tetragonal TaGaSr<sub>2</sub>O<sub>6</sub> (space group I4/m) by r²SCAN → net magnetic moment 0.00 μB per atom
matlockite-type SrClF (space group P4/nmm) by r²SCAN → net magnetic moment 0.00 μB per atom
tetragonal CrO<sub>5</sub>P (space group P4/n) by r2SCAN+U+rVV10 → net magnetic moment 0.14 μB per atom
cubic GaRhCoMn (space group F-43m) by r²SCAN → net magnetic moment 0.00 μB per atom [observed: GaRhCoMn (alloy, Fm-3m): saturation moment per atom = 0.8475 μB (5 K, SQUID magnetometry)]
monoclinic InRh<sub>2</sub>Te (space group P2<sub>1</sub>/c) by r2SCAN+rVV10 → net magnetic moment 0.00 μB per atom
cubic Al<sub>6</sub>WGe (space group Pm-3) by r²SCAN → net magnetic moment 0.00 μB per atom
cubic ZrCaO<sub>3</sub> by r2SCAN0 → net magnetic moment 0.00 μB per atom
La2RhSi3 (space group P6/mmm) by r²SCAN → net magnetic moment 0.00 μB per atom
LaCoAl4 (space group Pmma) by r²SCAN → net magnetic moment 0.00 μB per atom
hexagonal Ni<sub>3</sub>Mo<sub>2</sub>Ge (space group P6<sub>3</sub>/mmc) by r²SCAN (remark: the magnetic order is undecided) → net magnetic moment 0.00 μB per atom
tetragonal SnGaCuSe<sub>4</sub> (space group I-4) by r²SCAN → net magnetic moment 0.00 μB per atom
SmVSb3 (space group Pbcm) by r²SCAN (remark: 4f moments left out) → net magnetic moment 0.00 μB per atom